Calculated properties

Compound & Space group & expt. & Method & Formation energy [eV/atom] \\
\hline
CaO$_6$Ti$_2$Zn & P4$_2$mc & - & DFT-r2SCAN & -3.04 \\
Al$_3$BaPd & I4mm & - & DFT-PBEsol & -0.48 \\
CsPPd$_4$Te$_2$ & P4/mmm & - & DFT-r2SCAN & -0.54 \\
PaSe & C2/m & - & DFT-r2SCAN & -1.36 \\
CuPtZr$_4$ & I422 & - & DFT-r2SCAN & -0.48 \\
HLi$_3$ & R-3m & - & DFT-r2SCAN & -0.18 \\
ZrReTc & Imma & - & DFT-r2SCAN & -0.35 \\
ammonia gallane & Cmc2$_1$ & - & HSE06+D3 & -0.17 \\
BCl$_2$Zr$_2$ & P-3m1 & - & r2SCAN+rVV10 & -1.66 \\
Cu$_3$O$_2$Tl & P-3m1 & - & DFT-HSE06 & -0.47 \\
Au$_7$Ge$_2$K$_4$ & R-3m & - & DFT-r2SCAN & -0.37 \\
CeAc$_{2}$O$_{4}$F$_{2}$ & P-3m1 & - & r2SCAN+rVV10 & -3.99 \\
AsCu$_2$SiSr & I4mm & - & DFT-r2SCAN & -0.52 \\
demicheleite-(Cl) (BiSCl) & Pnma & formation enthalpy = -208 kJ/mol (give or take 0.023, at 298 K, from decomposition pressures) & r2SCAN+D4 & -0.82 \\
IrLuSi & Pnma & - & r2SCAN+rVV10 & -1.19 \\
BrN$_3$Pb & Pnma & - & DFT-r2SCAN & -0.03 \\
CdK$_4$P$_2$ & R-3m & - & DFT-r2SCAN & -0.47 \\
AlHSiSr & P3m1 & - & DFT-r2SCAN & -0.53 \\
BaP$_2$Se$_6$Sn & P2$_1$ & - & r2SCAN+rVV10 & -0.75 \\
magnesium sulphide & Cmmm & MgS (Fm-3m): formation enthalpy = -82 kcal/mol & r2SCAN+rVV10 & -1.64 \\
Li4SnSb3 & P4/mmm & - & r2SCAN+rVV10 & -0.43 \\
CMgOTa & P4/nmm & - & r2SCAN+rVV10 & -1.73 \\
Ce$_4$Ge$_6$MgRh$_6$ & Im-3m & - & DFT-r2SCAN & -0.92 \\
AlBr$_3$CaTe & P3m1 & - & r2SCAN+D3 & -1.52 \\
Na$_2$Se$_4$SnSr & Fmm2 & - & r2SCAN+rVV10 & -1.28 \\
Al$_3$Ir & Pm-3n & - & DFT-r2SCAN & -0.67 \\
Hg$_3$O$_8$V$_2$ & P2$_1$/c & - & DFT-r2SCAN & -1.55 \\
Cs$_5$GeP$_3$ & P-62m & - & DFT-r2SCAN & -0.41 \\
BaAc2BeO5 & I4/mcm & - & DFT-PBEsol & -3.08 \\
CsTeTl & P3m1 & - & r2SCAN+rVV10 & -0.78 \\
B$_3$C$_3$Na$_2$ & P-62m & - & DFT-r2SCAN & -0.06 \\
Pt$_2$Ra$_3$ & R-3m & - & DFT-r2SCAN & -0.66 \\